{"formula": "Si2CGe", "sg": "R3m", "case": "N substituting for C (site 2 of 2), 1 in 8", "xc": "DFT-PBEsol", "unit-cell edge length a [angstrom]": 3.430, "cell length c [angstrom]": 35.47, "mean dopant–neighbour distance over the 4 closest atoms [angstrom]": 2.035, "relative change in volume per atom [%]": 0.563}
{"formula": "Ga2In2SSe3", "sg": "P3m1", "case": "As_Se (site 2 of 3), 8.33% As substitution", "xc": "PBE+D3(BJ)", "unit-cell edge length a [angstrom]": 3.878, "cell length c [angstrom]": 15.78, "mean dopant–neighbour distance over the 3 closest atoms [angstrom]": 2.436, "relative change in volume per atom [%]": -1.066}
{"formula": "lanthanum yttrium niobium oxide (LaYNb2O8)", "sg": "C2", "case": "Mo_Nb (site 2 of 2), sublattice concentration 1/4", "xc": "DFT-PBEsol", "unit-cell edge length a [angstrom]": 7.055, "lattice parameter b [angstrom]": 11.17, "cell length c [angstrom]": 5.086, "mean dopant–neighbour distance over the 4 closest atoms [angstrom]": 1.876, "relative change in volume per atom [%]": -0.305}
{"formula": "InSb3Te6", "sg": "R3m", "case": "As_Te (site 2 of 6), sublattice concentration 1/24", "xc": "r2SCAN+D3(BJ)", "unit-cell edge length a [angstrom]": 4.248, "cell length c [angstrom]": 61.12, "mean dopant–neighbour distance over the 3 closest atoms [angstrom]": 2.745, "relative change in volume per atom [%]": -1.501}
{"formula": "zircon-type lutetium vanadate", "sg": "I4_1/amd", "xc": "DFT-r2SCAN", "unit-cell edge length a [angstrom]": 7.016, "cell length c [angstrom]": 6.215, "mass density [g/cm^3]": 6.294, "average nearest-neighbor distance [angstrom]": 1.795, "minimum interatomic distance [angstrom]": 1.705, "experiment": "a = 7.023, c = 6.231 Å (zircon, 298 K, powder XRD Rietveld), density 6.266 g/cm³ (zircon-type, single crystal, 296 K, X-ray density, single-crystal X-ray diffraction)"}
{"formula": "iron trigallide", "sg": "P4_2/mnm", "xc": "DFT-PBEsol", "unit-cell edge length a [angstrom]": 6.202, "cell length c [angstrom]": 6.480, "experiment": "a = 6.267, c = 6.56 Å (tetragonal, powder XRD)"}
{"formula": "Fe3CoNi2", "sg": "Pmmm", "xc": "DFT-PBE", "unit-cell edge length a [angstrom]": 2.517, "lattice parameter b [angstrom]": 3.547, "cell length c [angstrom]": 7.615, "mass density [g/cm^3]": 8.399, "average nearest-neighbor distance [angstrom]": 2.516, "minimum interatomic distance [angstrom]": 2.516}
{"formula": "Hf2Zr3Al intermetallic", "sg": "R32", "case": "Nb_Hf, sublattice concentration 1/8", "xc": "DFT-PBEsol", "unit-cell edge length a [angstrom]": 5.412, "cell length c [angstrom]": 14.80, "mean dopant–neighbour distance over the 12 closest atoms [angstrom]": 3.084, "relative change in volume per atom [%]": -0.909}